DFT results

We ran r2SCAN+rVV10 on the (101) Cd₂ZnSe₃ surface (Cc, #9) and found that its surface energy is 0.50 J/m².

When Ca₂CdSb₂ (Pnma, #62) is calculated with r2SCAN+rVV10, the lattice thermal conductivity in its best direction at 300 K by the Boltzmann equation in r2SCAN is 0.96 W/(m K).

We ran r²SCAN on MgCr₂Te₄ (Fd-3m, #227) and found that its density is 5.40 g/cm³, its energy above competing phases is 11 meV/atom and its cohesive energy is 3.16 eV/atom.

When RbBiO₂ (C2/c, #15) is calculated with strained cells' levels (r2SCAN, without spin-orbit coupling), the electrons' deformation potential is 1.6 eV.

We ran r2SCAN+U on FeSbO₄ (iron antimonate) (Cmmm, #65) and found that its magnetic moment is 0.00 μB per atom.

We ran r²SCAN on Fe₁₄CoAl (Cmmm, #65) and found that its formation energy is -0.08 eV per atom.

When Zr₂GeTe (P6₃/mmc, #194) (spin-orbit: if heavy) is calculated with the bands' velocities (r2SCAN, with PBEsol's spin-orbit correction), the plasma energy in r2SCAN, with any correction for spin-orbit coupling is 2.37 eV.

When NiZnAl₄ (P4/mcc, #124) (spin-orbit: if heavy) is calculated with linear response in r2SCAN, the electron-phonon coupling λ is 0.48.

When ordered Mg₀.₂Zn₀.₈S (P3m1, #156) is calculated with r²SCAN, the shear modulus is 31 GPa and the Young's modulus is 81 GPa.

We ran HSE06 on Cs3Mo2N5 (I41) and found that its theoretical band gap is 2.48 eV.

When Mg₂CdTeSe₂ (Cmc2₁, #36) is calculated with DD-RSH-CAM with spin-orbit coupling, the theoretical band gap is 3.31 eV.

When RbHfF5 (P21/c) is measured, the volume is 14.90 Å³/atom (diffraction). When RbHfF₅ (Cmce, #64) is calculated with r²SCAN, the volume is 14.9 Å³ per atom.

We ran full matrix elements in PBEsol, on HSE06's bands on chalcopyrite cadmium silicon phosphide and found that its hole mobility from full matrix elements is 300 cm²/(V s).

When CaVO₂ (Fd-3m, #227) (temperature: 300) is calculated with HSE06, the share of the heat-carrying phonons' scattering that is by four-phonon collisions at 300 K by the Boltzmann equation in HSE06 is 3.6 % and the free path beyond which half of the heat is carried at 300 K by the Boltzmann equation in HSE06 is 196.5 nm.

We ran HSE06 on Bi₂MoO₆ (Aea2, #41) and found that its electronic permittivity is 5.20, its lowest optical vibration at Γ is 23 cm⁻¹ and its highest vibration at Γ, with the longitudinal shift is 983 cm⁻¹.

When MgBeSi₂As₄ (I-4, #82) (temperature: 900, bands: hse06, carriers: holes, doping: 19) is calculated with strained cells' stresses (r2SCAN), the longitudinal modulus, as AMSET was given it is 132 GPa.

We ran r2SCAN+rVV10 on the (151) TaNbB surface (Cmcm, #63) and found that its work function is 3.88 eV.

When Mn₂BeB₂ (Cmmm, #65) is calculated with r²SCAN, the shear modulus is 165 GPa and the Young's modulus is 366 GPa.

We ran full matrix elements in PBEsol, on HSE06's bands on MgHfN₂ (I4₁/amd, #141) and found that its electron mobility from full matrix elements is 490 cm²/(V s).

When the (10-17) surface of La2Ga2Se (R-3m) is calculated with r2SCAN+D4, the work function is 2.96 eV.

We ran HSE06 on Al2TeSe2 (Cc) and found that its theoretical band gap is 1.89 eV.

When ordered Mg₀.₂₅Cd₀.₇₅Se (P-43m, #215) (temperature: 600, bands: hse06, carriers: holes, doping: 19) is calculated with perturbation theory (r2SCAN), the electronic permittivity, as AMSET was given it is 5.7.

We ran r2SCAN+U, with HSE06's ε∞ on Li₅Fe₃Sb₂O₁₀ (P1, #1) and found that its highest vibration at Γ, with the longitudinal shift is 700 cm⁻¹ and its static birefringence is 0.774.

When Lu4S3 (R-3m) is calculated with r2SCAN+rVV10, the volume is 21.0 Å³ per atom.